DFT results

| Crystal | Symmetry | Method | Volume [Å³ per atom] | experiment |
|---|---|---|---|---|
| hexagonal Hf5Al3 | P63/mcm | DFT (r2SCAN) | 20 | - |
| hexagonal Hf6CoSn2 | P-62m | DFT (r2SCAN) | 21 | - |
| monoclinic NaPbCuS2 | P2/c | DFT (r2SCAN) | 24 | - |
| monoclinic Ca3Ru2O7 | P2/c | DFT (r2SCAN) | 12 | - |
| Ta3As | C2/c | DFT (r2SCAN) | 17 | volume = 17.00 Å³/atom (diffraction) |
| CsCe2NiS5 | Immm | DFT (r2SCAN) | 24 | - |
| hexagonal MgNi3Sn2 | P6/mmm | DFT (r2SCAN) | 17 | - |
| orthorhombic MgMnGe | Pnma | DFT (r2SCAN) | 17 | MgMnGe (P4/nmm): volume = 17.14 Å³/atom (diffraction) |